Calculated properties

Task: estimate the HISS+SOC result for Nb2WB6 (R-3m).
Answer: mean density of states in a window of roughly ±0.2 eV centred on EF 0.314 states/eV per atom

Q: What does HSE06 give for ZrAl2Si (I4/mmm)?
A: The ΔEf is -0.51 eV per atom.

Q: What does HSE12 give for tetragonal GeSiO4 (I-4) (on the lattice of SnSiO4)?
A: The calculated Eg^dir is 6.747 eV.

Task: estimate the M11-L result for tetragonal NbFr2SeI5 (I4mm).
Answer: calculated band gap 0.93 eV

Q: What does r²SCAN give for tetragonal In4PAsBi2 (P-42m) (remark: without LO-TO splitting)?
A: The highest optical phonon frequency at Γ is 269 cm-1.

Measurements on MgZn2O3 (alloy, P63mc) find a band gap of 3.99 eV (film, optical transmission).
Task: estimate the r²SCAN result for tetragonal magnesium zinc oxide (MgZn2O3) (I4/mmm) (-0.8% biaxial strain in the (001) plane).
Answer: calculated band gap 2.21 eV

Q: What does PBEsol give for Ca2RhAgGa (Imm2)?
A: The Debye characteristic temperature from elastic data is 269.0 K.

Task: estimate the PBEsol result for monoclinic Sn6STe5 (C2/m).
Answer: average volume per atom 29.7 Å^3/atom

Task: estimate the HSE06 result for monoclinic Pb6S2Se3Te (C2/m).
Answer: calculated band gap 0.62 eV

Task: estimate the PBEsol result for monoclinic Sn2Be2P3As (C2).
Answer: calculated Eg^dir 0.847 eV

Task: estimate the PBEsol+SOC result for hexagonal Nb-Ru-Co compound NbRu3Co2 (P-6m2).
Answer: net magnetization 0.41 μ_B/atom

Q: What does HSE12s give for monoclinic Zn4MgSe3Te2 (Cm) (+2% biaxial strain in the (001) plane, other dimensions held)?
A: The calculated band gap is 2.19 eV.

Q: What does r²SCAN give for rock-salt niobium(IV) carbide (Fm-3m) (+1.8% shear strain between [110] and [001])?
A: The mean density of states in a window of roughly ±0.2 eV centred on EF is 0.353 states/eV per atom, the average Fermi velocity is 8.371 10⁵ m/s, the elastic strain energy is 1.965 meV/atom and the shearing stress (τ) is 3.213 GPa.

Task: estimate the PBEsol result for NbOsSb (F-43m).
Answer: ν (Hill average) 0.332, polycrystalline longitudinal sound velocity 5.133 km s⁻¹, transverse acoustic velocity vT in polycrystalline form 2.576 km s⁻¹ and Debye characteristic temperature from elastic data 319.3 K

Q: What does LDA give for orthorhombic In3P2As (Imm2)?
A: The ΔEf is -0.22 eV per atom.

In the lab, unstrained MgAl2O4 (Fd-3m) shows a volume of 9.42 Å³/atom (diffraction).
Task: estimate the PBEsol result for CaTi2O4-type magnesium aluminium oxide (+0.5% uniaxial strain along [001]).
Answer: average volume per atom 8.6 Å^3/atom